Computed values

| Crystal | Space group | Case | Functional | Remark | Result | observed |
|---|---|---|---|---|---|---|
| GeNi4TiZn2 | P4/mmm, no. 123 | P4/mmm ordered phase, 67% dissimilar pairs | r2SCAN | - | density of states within about 0.4 eV of the Fermi level 0.578 states/eV per atom; energy relative to the P4/mmm order with 100% unlike pairs -43.53 meV/atom | - |
| AsAuSr | P-6m2, no. 187 | - | HSE06 | - | bulk modulus 61 GPa | - |
| C5H3IN2O2 | P1, no. 1 | at 4 GPa | DD-r2SCANH+SOC | - | calculated band gap 2.9 eV | - |
| InNb3 | Pm-3n, no. 223 | biaxially strained by -1% in the (001) plane | HSE06 | - | volume 18 Å³ per atom | unstrained InNb3 (Pm-3n): volume 18.64 Å³/atom (diffraction) |
| TaCo2 | I4/mmm | - | LAK | - | calculated band gap 0.0 eV | - |
| AlV3 | P63/mmc, no. 194 | - | HSE06 | - | formation energy -0.1 eV per atom | - |
| C4H3N3 | Pc, no. 7 | uniaxial [001] strain of +3% | rVV10 | - | energy relative to the unstrained cell 1.536 meV/atom; uniaxial stress, positive in tension 1.452 GPa | - |
| RuCu11 | C2/m | - | PBEsol | - | volume 12 Å³ per atom | - |
| Zr3NiO | Cmcm | -2% biaxial strain in the (001) plane | r2SCAN | - | volume 16 Å³ per atom | - |
| AuMn5 | P-62m, no. 189 | - | r2SCAN | doubtful | volume 16 Å³ per atom | - |
| Al5NbTi6 | P2/m, no. 10 | at 8 GPa | LAK | - | density of states within about 0.4 eV of the Fermi level 0.695 states/eV per atom | - |
| Hf3PtSb2Zr3 | P-62m, no. 189 | - | TPSS | - | density of states within about 0.2 eV of the Fermi level 0.611 states/eV per atom | - |